Simulation summary

BCoMnO₅ (space group P2₁/c)
functional: r²SCAN+U
computed direct band gap: 1.75 eV

BiNb₂O₇ (space group P1)
functional: r²SCAN+rVV10
computed direct band gap: 2.51 eV

C₂Ca (space group P2)
functional: r²SCANh
computed direct band gap: 1.71 eV
density: 2.19 g/cm^3
energy above the convex hull of competing phases: 161 meV/atom
experiment: C2Ca (I4/mmm): density = 2.22 g/cm³ (specific gravity)

GaLiSe₄Si (space group I222)
functional: HSEsol
computed direct band gap: 2.84 eV
computed band gap including spin-orbit coupling: 2.68 eV
density: 4.07 g/cm^3
energy above the convex hull of competing phases: 66 meV/atom

AcAgPo2 (space group R-3m)
functional: HSE
computed direct band gap: 1.19 eV
computed band gap including spin-orbit coupling: 0.54 eV

MgO₃Si (space group C2/m)
functional: HSE
computed direct band gap: 6.35 eV
experiment: MgO3Si (enstatite, Pbca): band gap = 8.8 eV (300 K, normal-incidence specular reflectance)

alpha-cristobalite AlO₄P
functional: HSE
computed direct band gap: 7.47 eV

AuCl₆Cs₂Fe (space group I4/mmm)
functional: r²SCAN+U+rVV10
computed direct band gap: 0.73 eV

FNbO₂ (space group Im3̄)
functional: r²SCAN
computed direct band gap: 2.97 eV
experiment: FNbO2 (alloy, Pm-3m): band gap = 3.1 eV (diffuse reflectance)

ordered Hg₀.₅Zn₀.₅As (space group P4₂/m)
functional: HSE
computed direct band gap: 0.92 eV
computed band gap including spin-orbit coupling: 0.92 eV

Ac₂Cu₂O₅ (space group Pbam)
functional: r²SCAN+U
computed direct band gap: 1.51 eV

double perovskite IrNd₂O₆Zn
functional: HSE
remark: 4f levels left out
computed direct band gap: 1.51 eV

MnN₂Ti (space group P6₃mc)
functional: HSE
computed direct band gap: 1.65 eV

Li2Mn2(SO4)3 (space group Pbcn)
functional: r²SCAN+U
computed direct band gap: 5.18 eV

GeS2 (space group C2)
functional: HSE
computed direct band gap: 3.88 eV
density: 1.55 g/cm^3
experiment: GeS2 (orthorhombic, Fdd2): density = 3.01 g/cm³

CrO₄W (space group C2/m)
functional: r²SCANh
computed direct band gap: 1.85 eV
density: 8.00 g/cm^3

FeO₅ScTa (space group P2₁/c)
functional: r²SCAN+U
computed direct band gap: 2.68 eV

O₈Ti₅ (space group P1)
functional: r²SCAN+U
computed direct band gap: 0.95 eV

CdCuO₂ (space group P2₁/m)
functional: r²SCAN+U
computed direct band gap: 1.61 eV

AgGeF3 (space group R3m)
functional: r²SCAN
computed direct band gap: 4.38 eV

LaHfO2(AsO4) (space group Pc)
functional: r²SCAN+rVV10
computed direct band gap: 4.21 eV

F₆NbY (space group Pm)
functional: r²SCAN
computed direct band gap: 1.12 eV

CsO₂Tl (space group I4̄2d)
functional: HSE
computed direct band gap: 1.78 eV

Ni₃O₄Zn (space group Pm3̄m)
functional: r²SCAN+U
computed direct band gap: 2.45 eV